Computed values

| formula | space group | system | lab value | theory | remark | result |
|---|---|---|---|---|---|---|
| ordered Si0.5Ge0.25Sn0.25 | Pmma, orthorhombic | uniaxial strain ∥ [100]: +0.8% | - | GFN1-xTB (tight binding) | - | E(ε) − E(0) 0.281 meV/atom; applied uniaxial stress (σ > 0 for tension) 0.617 GPa |
| ordered GeS0.5Se0.5 | - | 2D form | - | PBE | - | cell length a 3.825 Å; lattice constant b 4.393 Å; mean nearest-neighbour (NN) spacing 2.468 Å; vertical distance between the top and bottom atoms 2.493 Å |
| Ge5Si9 | Imm2, orthorhombic | - | - | MACE-MPA-0 (machine-learned potential) | - | ΔHf 0.01 eV/atom |
| LaYAl2O6 | P3m1 | - | - | PBEsol | - | ΔHf -2.88 eV/atom |
| CoHfNiSi2 | I-4m2, tetragonal | uniaxial strain ∥ [110]: -1% | - | PET-OMat-S (machine-learned potential) | - | E(ε) − E(0) 0.914 meV/atom; applied uniaxial stress (σ > 0 for tension) -2.284 GPa |
| CdHg | P-6m2 | - | - | PBEsol | - | electronic density of states near the Fermi level (within about 0.2 eV) 0.314 states/eV per atom; average vF 12.19 10⁵ m/s |
| Ge3Si7 | Cm | -2.4% uniaxial strain along [010], other dimensions held | - | PBE | - | mean nearest-neighbour (NN) spacing 2.371 Å; shortest Ge–neighbor distance in the first coordination shell 2.396 Å; maximum first-shell Ge–neighbour separation r_max 2.434 Å |
| CuInO | P2/c, monoclinic | - | - | MACE-MPA-0 (machine-learned potential) | doubtful: it relaxed to a cell whose proportions differ from the given one's by over 8% | lowest ω_opt(Γ) (< 0 if imaginary) 20.30 cm-1 |
| ZnS (zinc sulfide) | P6422, hexagonal | - | - | PBE | - | total energy per atom referenced to the zinc-blende (B3) structure 187.1 meV/atom |
| CIn2O | R3m, rhombohedral | - | - | SevenNet-l3i5 (machine-learned potential) | - | B0 99 GPa |
| Ga3AlSb4 | P-4m2 | - | - | LDA | without LO-TO splitting | top zone-centre optical mode 338 cm-1 |
| F10FeGa2Mn | C2/m, monoclinic | (001) biaxial strain, ε = -3% | - | MACE-MPA-0 (machine-learned potential) | - | average volume per atom 13.2 Å3/atom |
| AsGaP2 | - | 2D form, uniaxial strain εxx = +0.75%, x ∥ shortest lattice vector | - | WC | - | E(ε) − E(0) 0.383 meV/atom; uniaxial stress (tension positive) 0.546 N/m |
| NbMnB4 | Pmmm | +3% uniaxial strain along [010], other dimensions held | - | PBEsol | - | calculated E_gap 0.00 eV |
| WN (tungsten mononitride) | P63/mmc, hexagonal | - | WN (P-6m2): bulk modulus 383 GPa | SevenNet-0 (machine-learned potential) | - | B0 403 GPa |
| ordered ZnSn0.5Ge0.5O3 | R3, rhombohedral | - | - | rigid-ion Morse (force field) | - | average volume per atom 10.4 Å3/atom |
| Ge5Si5Sn2 | P3m1, trigonal | - | - | PBE | - | average volume per atom 24.3 Å3/atom |
| O8SiZr3 | P-43m, cubic | uniaxial [110] strain of +3.6%, laterally clamped | - | rigid-ion Morse (force field) | - | E(ε) − E(0) 13.66 meV/atom; applied uniaxial stress (σ > 0 for tension) 10.63 GPa |
| ordered Ga0.75Al0.25P | P3m1, trigonal | uniaxial [0001] strain of +2%, laterally clamped | - | GW (G₀W₀@PBEsol) | - | calculated E_gap 2.00 eV |
| BaHfO6PbZr | I-4, tetragonal | - | - | r²SCAN | - | ΔHf -3.25 eV/atom |
| MnW3 | R-3m, rhombohedral | - | - | r²SCAN | doubtful | average volume per atom 14.9 Å3/atom |
| GeSi5 | Pmma, orthorhombic | under 4.5 GPa pressure | - | Tersoff (force field) | - | lowest ω_opt(Γ) (< 0 if imaginary) 86.87 cm-1 |
| MnPt3 | Pm-3m | on the lattice of MnCo3 | unstrained MnPt3 (Cu3Au type, Pm-3m): saturation moment per atom 1.03 μB (77 K) | LDA | - | net magnetization 0.00 μB/atom |
| Sc2InHf2N5 | R-3m | - | - | MACE-MPA-0 (machine-learned potential) | - | ΔHf -1.52 eV/atom |